zinc-blende SnGe by r2SCAN+rVV10 → volume per atom 29 Å³ per atom
Zn2MgO3 [Cmc21] by rigid-ion Morse (force field) → volume per atom 12 Å³ per atom
Co [Fm-3m] by r²SCAN → volume per atom 11 Å³ per atom [experiment: volume = 11.17 Å³/atom (diffraction)]
PbP6 [P-1] by rev-vdW-DF2 → volume per atom 21 Å³ per atom
Pd2CoCuIn8 [P422] by PBE → volume per atom 20 Å³ per atom
Sn2InCuO6 [R3] by PBE → volume per atom 13 Å³ per atom
LaRh2InSb [I4mm] by PET-OMat-S (machine-learned potential) → volume per atom 22 Å³ per atom
Ge18SnC5 [P31m] by GFN1-xTB (tight binding) → volume per atom 19 Å³ per atom